Simulation summary

Q: What does PBE give for rhombohedral Co3NiSb6As6 (space group R-3)?
A: The net magnetic moment μ is 0.00 μB/atom.

Q: What does MACE-MPA-0 (machine-learned potential) give for TaAsO (space group P21/c) (remark: without LO-TO splitting)?
A: The ω_max(Γ) is 440 1/cm.

Task: estimate the PBE result for monoclinic HfZrTi2O8 (space group Pm) (+3% shear deformation between [100] and [010]) (remark: doubtful: the differences between the cells may be largely numerical noise or rounding).
Answer: average electron effective mass 1.70 m₀

Q: What does LDA give for tetragonal YScAs2 (space group P4/mmm)?
A: The N(E) within ~0.2 eV of EF is 0.120 states/eV per atom, the GH is 58.56 GPa, the Hill-averaged Young's modulus is 144.9 GPa, the single-crystal elastic constant C11 is 166.1 GPa, the single-crystal elastic constant C12 is 81.84 GPa and the single-crystal elastic constant C13 is 27.54 GPa.

Q: What does r2SCAN give for trigonal NaCuFeF6 (space group P321)?
A: The computed band gap on the k-point mesh, which may exceed the true gap (0 if below 0.1 eV) is 0.92 eV.

Experimentally, Ag2Se (P212121) has a formation enthalpy of -42.8 kJ/mol (at 298 K, by solid-state galvanic cell measurements).
Q: What does TPSS give for orthorhombic silver(I) selenide (space group Cmce) (remark: doubtful: it includes the strain energy of another functional's geometry)?
A: The formation energy from the elements is 0.01 eV per atom.

Q: What does PBEsol give for monoclinic In4GaP4As (space group Cm) ((001) biaxial strain, ε∥ = +2%, ε⊥ = 0)?
A: The computed electronic band gap is 0.22 eV.

Q: What does GW (G0W0@PBE) give for trigonal Al2AsSb (space group P3m1) ((0001) biaxial strain, ε∥ = -3%, ε⊥ = 0)?
A: The computed electronic band gap is 1.13 eV.

Task: estimate the PBEsol result for tetragonal ZrSiO (space group P4/nmm).
Answer: volume 13.0 Å3/atom

Task: estimate the HSE06@PBE result for cubic cesium tin tribromide ([110] axis strained uniaxially by -1%).
Answer: computed direct band gap 1.211 eV

Q: What does MACE-MPA-0 (machine-learned potential) give for rhombohedral MgSnSb2 (space group R3m)?
A: The formation energy from the elements is -0.10 eV per atom.

In experiments on HfN (Fm-3m), the volume is 11.53 Å³/atom (diffraction).
Task: estimate the PET-OMAD-S (machine-learned potential) result for zinc blende hafnium mononitride.
Answer: volume 14.4 Å3/atom

In experiments on CoSb3 (Im-3), the volume is 23.05 Å³/atom (diffraction).
Q: What does SCAN give for CoSb3 (space group Im-3)?
A: The volume is 22.8 Å3/atom.

As measured, SiO2 (P42/mnm) has an optical gap of 8.75 eV (single crystal, 290 K, optical absorption threshold).
Task: estimate the HSE06@PBE result for orthorhombic silicon dioxide (space group Ama2).
Answer: computed direct band gap 7.575 eV

Q: What does PBE give for orthorhombic TaNbN2 (space group Amm2)?
A: The N(E) within ~0.4 eV of EF is 0.185 states/eV per atom.

Experiment gives unstrained AlP (zincblende, F-43m) a zone-centre TO phonon of 54.5 meV, or 440 cm⁻¹.
Q: What does PBE give for zinc-blende AlP (space group F-43m) (-1% biaxial strain in the (110) plane) (remark: without LO-TO splitting)?
A: The ω_max(Γ) is 436 1/cm.

Task: estimate the PBE result for orthorhombic SnSeO4 (space group Pnma) (with the lattice vectors of SnSO4).
Answer: computed electronic band gap 2.70 eV

Q: What does PBE give for monoclinic WTi3Si4 (space group Pm)?
A: The volume is 14.6 Å3/atom.

Q: What does PBEsol+D3 give for monoclinic rubidium fluorosulfite (space group P2_1/m) (biaxially strained by +1% in the (001) plane)?
A: The computed direct band gap is 3.728 eV.

Task: estimate the r2SCAN result for cubic Cr4GeS8 (space group F-43m) (with the lattice vectors of V4GeS8).
Answer: maximum atom-resolved spin moment 2.940 Bohr magnetons

Q: What does r²SCAN+rVV10 give for chair graphane (CH)?
A: The single-crystal elastic constant C33 is 31.01 GPa, the single-crystal elastic constant C44 is 6.14 GPa and the Hill-averaged Poisson ratio is 0.171.

Task: estimate the PBE result for SiSn (space group P3m1) (-1% biaxial strain in the (0001) plane).
Answer: ε⊥ (normal to the (0001) plane) 0.388 %

Task: estimate the PBEsol+D3(BJ) result for Ag2CuAl (space group P3m1) (at 2.5 GPa) (remark: doubtful: the k-mesh, or the interpolation on it, may be too coarse).
Answer: N(E) within ~0.2 eV of EF 0.201 states/eV per atom and average Fermi velocity 10.38 10⁵ m/s

Task: estimate the PET-OMat-S (machine-learned potential) result for L12 Ni3Pt (space group Pm-3m) (biaxially strained by +1.5% in the (001) plane).
Answer: volume 12.3 Å3/atom

In experiments on WC (P-6m2) at ambient pressure, the volume is 10.38 Å³/atom (diffraction).
Q: What does PBEsol give for WC (space group P63/mmc) (at 10 GPa)?
A: The volume is 10.1 Å3/atom.

Task: estimate the PBEsol result for NiAs-type PtSn (space group P6_3/mmc) ([1-100] axis strained uniaxially by -1%).
Answer: mean lateral strain ε_lat 0.401 %

Q: What does PBEsol give for an ultrathin sheet of Mo2SSe3 (uniaxial Δa/a0 = +3.2% at fixed transverse dimensions, with a the shortest lattice vector)?
A: The average nearest-neighbor distance is 2.454 Å, the thickness t measured between outermost atomic centres is 3.345 Å, the shortest center-to-vertex distance in the Mo coordination polyhedron is 2.385 Å and the d_max from Mo to its first coordination shell is 2.537 Å.

As measured, Ni (Fm-3m) has a saturation moment per atom of 0.6 μB (bulk).
Task: estimate the LDA result for face-centered cubic nickel.
Answer: net magnetic moment μ 0.59 μB/atom

Q: What does r2SCAN give for tetragonal Hf3TiO8 (space group I-42m) ([110] axis strained uniaxially by -2.4%)?
A: The harmonic mean of the directional hole effective masses is 1.714 m₀, the strain energy per atom is -0.404 meV per atom and the longitudinal stress in uniaxial tension (+) or compression (−) is -0.392 GPa.

Task: estimate the BLYP+U result for orthorhombic MgMnF4 (space group Cmmm).
Answer: computed electronic band gap 4.00 eV

Task: estimate the PBE result for monoclinic SnSi3Ge4 (space group Cm).
Answer: a 26.77 Å, lattice parameter b 4.071 Å, c-axis lattice parameter 7.047 Å, mass density 4.285 g/cm3 and average nearest-neighbor distance 2.453 Å

Task: estimate the PBEsol result for orthorhombic GaAl7 (space group Cmmm) ([010] axis strained uniaxially by -1%) (remark: doubtful: the k-mesh, or the interpolation on it, may be too coarse).
Answer: strain energy per atom 0.312 meV per atom and longitudinal stress in uniaxial tension (+) or compression (−) -0.864 GPa